Computed values

MGGAC predicts that Ag2 Pb1 S4 Sr1 (I222) (lattice parameters set to SrAg₂GeS₄ values) has a density of electronic states g(E) within roughly 0.2 eV on either side of the Fermi level of 0.376 states/eV per atom.
DFT (PBEsol) predicts that Ag1 As1 Ca1 O4 (I-4) has an electron band mass of 0.49 m_0.
r2SCAN meta-GGA gives Cd1 Hg5 S4 Te2 (P3m1) a lattice constant a of 4.338 Å, a c lattice constant of 21.29 Å, a density of 7.176 g/cc, a ⟨d_NN⟩ of 2.625 Å, a minimum distance from Hg to its nearest neighbors of 2.545 Å and a maximum distance from Hg to its first-shell neighbors of 2.851 Å.
PET-MAD-S 1.6+D3(BJ) (machine-learned potential) gives K2 Pb2 S3 (C2/m) a formation energy from the elements of -1.00 eV atom⁻¹.
SCAN predicts that I3 In1 Na2 (Immm) has a formation energy from the elements of -1.25 eV atom⁻¹.
HSE06 hybrid DFT gives S1 Se4 Sn2 Te3 Ti2 (P1) (sheared by +3.6% between the [010] and [001] axes) (remark: without LO-TO splitting) a top zone-centre optical mode of 412 1/cm.
B3PW91 gives S2 Se1 Te2 Zn5 (R3m) a computed min. direct gap of 1.653 eV.
r2SCAN meta-GGA predicts that full-Heusler FeCo₂Ga (+2.4% (001) biaxial strain) has a lowest optical phonon frequency at Γ (imaginary shown as negative) of 208.1 1/cm.
revM06 gives As1 Ga1 In5 P5 (P3m1) a mean atomic volume of 25.1 Å^3/atom.
r2SCAN meta-GGA predicts that Hf4RhIn (P4/mmm) (+1.2% biaxial strain in the (001) plane) has a lowest optical phonon frequency at Γ (imaginary shown as negative) of 55.23 1/cm.
HISS predicts that Ba2 O6 Sn1 Zr1 (Fm-3m) (pressure: 1.5 GPa) has a computed band gap of 7.00 eV. Experiment gives BaZr0.5Sn0.5O3 (alloy, Pm-3m) at ambient pressure a band gap of 4.2 eV (UV-vis diffuse reflectance at room temperature).
vdW-DF2 predicts that BiTaO4 (C2) has a median optical transition energy E_med of 5.912 eV.
MACE-MPA-0 (machine-learned potential) predicts that Ga3AlN3P (P3m1) has a c44 of 57.92 GPa, a ν_VRH of 0.266, an empirically estimated Vickers hardness of 9.764 GPa, a longitudinal wave velocity of the polycrystalline aggregate of 6.483 km/s, a shear sound speed (polycrystalline) of 3.658 km/s and a θ_D from elastic constants of 511.6 K.
r2SCAN meta-GGA predicts that CuNbAl2 (P4/mmm) has a mean atomic volume of 14.7 Å^3/atom.
DFT (PBEsol) predicts that cubic BAs (F-43m) has a mean atomic volume of 13.7 Å^3/atom. In experiments on BAs (F-43m), the volume is 13.63 Å³/atom (diffraction).
HSE12 predicts that B2 Fe2 Tb1 (I4/mmm) has a density of electronic states g(E) within roughly 0.2 eV on either side of the Fermi level of 0.551 states/eV per atom, an electron spin polarization in an energy window around E_F of -59.29 % and a largest on-site spin moment of 6.021 μB.
DFT (PBEsol) gives LaSc2LuO6 (P3m1) a formation energy from the elements of -3.44 eV atom⁻¹.
AM05 predicts that N2 Nb1 Ta3 (P3m1) has a formation energy from the elements of -1.04 eV atom⁻¹.
optPBE-vdW gives C1 Ta2 Zr1 (Cmmm) (+2% (001) biaxial strain) a lowest optical phonon frequency at Γ (imaginary shown as negative) of 106.8 1/cm.
r²SCAN+rVV10 gives S2 Te2 W1 Zr1 (P3m1) a density of 6.878 g/cc, a ⟨d_NN⟩ of 2.602 Å, a lattice constant a of 3.534 Å, a c lattice constant of 13.27 Å and a mean distance d_avg of the 3 nearest atoms from the Zr site of 2.510 Å.
HSE06 hybrid DFT gives Ir1 Si1 Ta1 (F-43m) (-1.5% (001) biaxial strain) a computed min. direct gap of 1.760 eV.
DFT (PBEsol) predicts that Ag2 Ge1 Hg1 Te4 (I-42m) has a formation energy from the elements of -0.06 eV atom⁻¹.
DFT-LDA predicts that Sb2S2Se (R-3m) (at 1 GPa) has a mean atomic volume of 23.2 Å^3/atom.
PET-MAD-S 1.6 (machine-learned potential) predicts that Ba1 F1 Ni1 P1 (P4/nmm) (-0.8% (001) biaxial strain) has a mean atomic volume of 18.6 Å^3/atom.
DFT (PBEsol) gives L12 TiPd₃ (-3% uniaxial deformation along [111]) (remark: doubtful: the average over energy may be far from the value at the Fermi level itself, and can even change the other way) a density of electronic states g(E) within roughly 0.2 eV on either side of the Fermi level of 0.539 states/eV per atom and a ⟨v_F⟩ of 2.171 10⁵ m/s.
DFT (PBEsol) gives InAl4P3As2 (Imm2) (-3.6% biaxial strain in the (001) plane) (remark: without LO-TO splitting) a top zone-centre optical mode of 462 1/cm.
r²SCAN+D4 gives Ca3 O1 Si1 (Imma) (-1.2% uniaxial deformation along [010]) an E_strained − E_unstrained of 1.238 meV per atom and a uniaxial stress σ (positive in tension) of -1.620 GPa.
N12 gives Ac2 Mg1 O4 (I4/mmm) a c13 of 96.80 GPa, a c33 of 246.7 GPa, a c44 of 80.76 GPa, a ν_VRH of 0.261, a longitudinal wave velocity of the polycrystalline aggregate of 5.264 km/s and a shear sound speed (polycrystalline) of 2.995 km/s.
SOGGA gives Y2B (R-3m) (remark: without LO-TO splitting) a top zone-centre optical mode of 443 1/cm.
DFT (PBEsol) gives Sr2LaYAg2Se6 (Cm) (on the lattice of Sr2YLuAg2Se6) a ⟨d_NN⟩ of 2.779 Å and a mean distance d_avg of the 6 nearest atoms from the La site of 2.931 Å.
DFT (PBEsol) gives Ga1 In1 Li2 Se4 (I-4) (pressure: 3 GPa) a computed min. direct gap of 2.013 eV.
HSE06 hybrid DFT gives Mg2 S4 Te1 Zn3 (R3m) a mean atomic volume of 22.8 Å^3/atom.